Calculated properties

Compound; Symmetry; Case; Theory; Remark; Computed band gap [eV]; measured
monoclinic GeSi2; No. 12; +3% [100] uniaxial strain, lateral dimensions fixed; GFN1-xTB (tight binding); doubtful: the gap is so narrow that the bands may be crossed or inverted; 0.1; -
tetragonal Cs2AgSbI6; No. 123; -; rSCAN; -; 0.0; -
orthorhombic ordered Si0.5Ge0.25Sn0.25; No. 25; uniaxial [001] strain of +1%; PW91; -; 0.0; -
ZnSnO2; P4/nmm; -; hybrid DFT (HSE06); doubtful: the step to a band edge, which was taken from another method's bands, may not hold here; 1.1; -
tetragonal AuNiO2; No. 115; +3.6% [110] uniaxial strain, lateral dimensions fixed; DFT (PBEsol); -; 0.0; -
triclinic ZrSiGe2O8; No. 2; -; HSE06@PBE; -; 3.8; -
normal spinel Mg2TiO4; No. 227; lattice fixed to that of Fe2TiO4; DFT (r2SCAN); -; 5.0; -
monoclinic ordered In0.5Ga0.5P; No. 8; (001) plane strained biaxially by +1%, remaining dimensions unchanged; DFT (PBEsol); -; 0.8; unstrained In0.5Ga0.5P (alloy, F-43m): band gap = 1.9 eV (295 K)
Cu2AlGaO4; P-3m1; -; hybrid DFT (HSE06); -; 2.9; CuAl0.5Ga0.5O2 (alloy, R-3m): band gap = 2.84 eV (optical absorption)
white tin (Sn); -; -2.4% [110] uniaxial strain, lateral dimensions fixed; MS2; -; 0.0; unstrained Sn (I41/amd): band gap = 0 eV (a metal, no gap)
monoclinic ordered Cs0.5Li0.5HO; No. 6; -; PBE0@PBE; -; 5.5; -
gamma-PtBi2; -; (0001) plane strained biaxially by -1.5%; DFT (PBE); -; 0.0; unstrained PtBi2 (trigonal layered, P31m): band gap = 0 eV (metallic, no gap)
orthorhombic ordered GeSe0.5S0.5; No. 26; (001) plane strained biaxially by +2.4%; HSE06@PBE; -; 1.8; unstrained GeSe0.5S0.5 (alloy, Pnma): band gap = 1.38 eV (polarised absorption and photoreflectance)
rutile (TiO2); -; (100) plane strained biaxially by -3%; DFT (PBE); -; 2.1; unstrained TiO2 (rutile, P42/mnm): band gap = 3.1 eV
w-AlN; -; -; PBE+D3; -; 4.3; band gap = 6.3 eV (2H wurtzite, direct)
α-LaC2; -; -; r2SCAN+D4; -; 0.0; band gap = 0 eV (a metal, no gap)
Li2InBiS4; C2/m; -; vdW-DF; -; 1.3; -
w-BN; -; -; hybrid DFT (HSE06); -; 6.5; BN (phase not stated): band gap = 5.9 eV (298 K)
PbGeTi2O6; I4mm; -3% biaxial strain in the (001) plane; HSE03; -; 2.8; -
monoclinic In2GeSiO7; No. 8; -; DFT (PBEsol); -; 2.5; -
monoclinic P2Se3; No. 14; -; revPBE+D3(BJ); -; 1.4; -
triclinic Bi3SbO7; No. 2; -; HSE06@PBE; -; 3.3; band gap = 2.71 eV (powder, UV-vis diffuse reflectance)
rocksalt CaO; No. 225; -; GW (G₀W₀@PBE); -; 5.8; band gap = 7.0 eV
tetragonal LaAuSi; No. 109; -; DFT (PBEsol); -; 0.0; -